DFT results

Crystal; Symmetry; Case; Functional; Remark; Result; measured
SnSi3O8; Immm, #71; ε_[100] = -1.5%, uniaxial; MACE-MPA-0 (machine-learned potential); -; volume 9.2 Å³ per atom; -
Mg2Cd3S2Te3; R3m, #160; -; DFT (PBEsol); -; mean electron effective mass 0.13 electron masses; -
InGaAl2P4; P222, #16; -; DFT (PBEsol); -; "density 4.403 g/cm³; mean distance to the nearest neighbour 2.485 Å; lattice constant a 2.887 Å; lattice constant b 6.850 Å; lattice constant c 6.913 Å; mean distance from the P site to its 6 nearest neighbours 2.656 Å"; -
MoWC2; P-6m2, #187; -; MACE-MPA-0 (machine-learned potential); -; bulk modulus 428 GPa; Mo0.5W0.5C (alloy, P-6m2): bulk modulus 399.9 GPa (in situ high-pressure XRD)
In3Se3S; R-3m, #166; -; r2SCAN meta-GGA; -; "elastic constant C33 89.28 GPa; elastic constant C44 8.64 GPa; Poisson's ratio (Hill average) 0.405; longitudinal speed of sound in a polycrystal 3.584 km/s; transverse speed of sound in a polycrystal 1.432 km/s; elastic Debye temperature 161.5 K"; -
TaNb2SiC4; P3m1, #156; P3m1 site ordering, fraction of unlike pairs = 20%; SevenNet-l3i5 (machine-learned potential); -; volume 13.4 Å³ per atom; -
Pd2Pt2Cu; Cmcm, #63; -; SevenNet-0 (machine-learned potential); -; lowest optical phonon at the zone centre (negative if imaginary) 58.47 cm⁻¹; -
RuO4; C2/c, #15; -3% (100) biaxial strain, out-of-plane dimension fixed; r2SCAN+D3(BJ); -; "energy relative to the unstrained cell 5.080 meV/atom; mean in-plane stress, positive in tension -1.553 GPa"; -
Mg4SSe2Te; I-42m; -; AM05; -; "elastic constant C33 56.38 GPa; elastic constant C44 22.07 GPa; Poisson's ratio (Hill average) 0.347; longitudinal speed of sound in a polycrystal 4.570 km/s; transverse speed of sound in a polycrystal 2.214 km/s; elastic Debye temperature 245.2 K"; -
Y3Ru4Sb; R-3m, #166; -; RPA@r2SCAN; -; formation energy -0.36 eV per atom; -
Nb2MoO6; P-31m, #162; P-31m site ordering, fraction of unlike pairs = 33%; optB88-vdW; doubtful: it includes the strain energy of another functional's geometry; formation energy -2.70 eV per atom; -
W2TiS5Te; Cm; -0.5% biaxial strain in the (001) plane; TASK; -; calculated band gap 0.50 eV; -
B2 NiAl; Pm-3m, #221; -; optB88-vdW; -; "longitudinal speed of sound in a polycrystal 6.492 km/s; transverse speed of sound in a polycrystal 3.388 km/s; elastic Debye temperature 492.4 K"; -
Co3NiIn12; Amm2, #38; -; DFT (PBEsol); -; volume 20.2 Å³ per atom; -
MgWN2; P63/mmc; -; DSH+SOC; -; calculated smallest direct gap 2.313 eV; -
HfZrO4; I41/a, #88; -; HSE06@PBE; -; calculated smallest direct gap 6.278 eV; -
Sn2Si5C; I-4, #82; ε_biax = +1.2% in the (001) plane; r2SCAN meta-GGA; -; volume 20.1 Å³ per atom; -
Fe3Sn2; R-3m; at 3 GPa; DFT (PBEsol); -; "density of states within about 0.2 eV of the Fermi level 0.621 states/eV per atom; spin polarisation near the Fermi level 4.79 %; largest spin moment on one atom 2.027 μB"; Fe3Sn2 (rhombohedral, R-3m) at ambient pressure: ordered moment 2.02 μB (for Fe, 4.2 K)
C6H12N2PdS4; P-1, #2; ε_biax = -3% in the (100) plane; PBEsol+DMFT; -; "largest lasting moment of a d shell in the paramagnet 0.000 μB; largest instantaneous moment of a d shell 0.800 μB"; -
Ta2Mo5Co; Pmmm, #47; using the W2Mo5Co cell parameters; DFT (PBEsol); -; "density of states within about 0.2 eV of the Fermi level 0.643 states/eV per atom; spin polarisation near the Fermi level -6.58 %; largest spin moment on one atom 1.134 μB"; -
Zn3AsCl3; Pm; -; DFT (PBEsol); -; bulk modulus 27 GPa; -
CoPtPb8; C222, #21; -; N12; -; density of states within about 0.2 eV of the Fermi level 0.610 states/eV per atom; -
TiMn2Ga5; I4/mmm, #139; -; optB88-vdW; doubtful: it includes the strain energy of another functional's geometry; formation energy -0.18 eV per atom; -
Ba2CoB2O6; R-3m, #166; +3.6% (0001) biaxial strain, out-of-plane dimension fixed; r2SCAN meta-GGA; doubtful; energy relative to the unstrained cell 30.82 meV/atom; -
SrBi2SnO6; R3, #146; -2.4% (10-10) biaxial strain, out-of-plane dimension fixed; r2SCAN meta-GGA; -; mean electron effective mass 0.97 electron masses; -
Mn2Ga3; P-3m1, #164; AFM stacking of FM (11-20) layers; DFT (PBEsol); -; net magnetic moment 0.00 μB per atom; -
ZrNi2In5; I4/mmm; +0.5% biaxial strain in the (001) plane; DFT (PBEsol); -; "density of states within about 0.2 eV of the Fermi level 0.371 states/eV per atom; energy relative to the unstrained cell 0.457 meV/atom; mean in-plane stress, positive in tension 0.793 GPa"; -
C6H4F8N2O6; P-1; -1.5% uniaxial strain along [100], other dimensions held; DFT-LDA; -; calculated smallest direct gap 4.245 eV; -
VBr3; C2/m, #12; ISPIN = 1; SOGGA11; doubtful: it includes the strain energy of another functional's geometry; energy relative to the ferromagnetic start 686.4 meV per V atom; -
ZnIrBr6; R-3; -; DFT (PBEsol); -; formation energy -0.54 eV per atom; -
TaMnSe5; P21/m, #11; ε_[010] = -0.75%, uniaxial; rVV10; not the ground state; "lattice constant a 9.283 Å; lattice constant b 3.549 Å; lattice constant c 10.56 Å; density 6.674 g/cm³; mean distance to the nearest neighbour 2.545 Å; shortest distance from Se to its first shell of neighbours 2.492 Å"; -
YNi3B2; P6/mmm, #191; -; v2-sregTM; -; density of states within about 0.2 eV of the Fermi level 0.615 states/eV per atom; -